Computed values

Crystal	Space group	System	Theory	Remark	Result	expt.
H4CuO2Cl2	C2/m	-	PBEsol	not the ground state	largest spin moment on one atom 0.597 μB	-
galena (lead(II) sulfide)	Fm-3m	+1% (001) biaxial strain, out-of-plane dimension fixed	PET-OMat-S (machine-learned potential)	-	energy relative to the unstrained cell 2.134 meV/atom; mean in-plane stress, positive in tension 1.229 GPa	-
double perovskite barium iron molybdate	Fm-3m	-	RPBE	-	density of states within about 0.2 eV of the Fermi level 0.220 states/eV per atom; spin polarisation near the Fermi level -100 %; largest spin moment on one atom 3.585 μB	ordered moment = 4.1 μB (for Fe, 10 K, neutron powder diffraction)
In3GaSb4	P-43m	-	LDA	-	energy of formation -0.1 eV per atom	-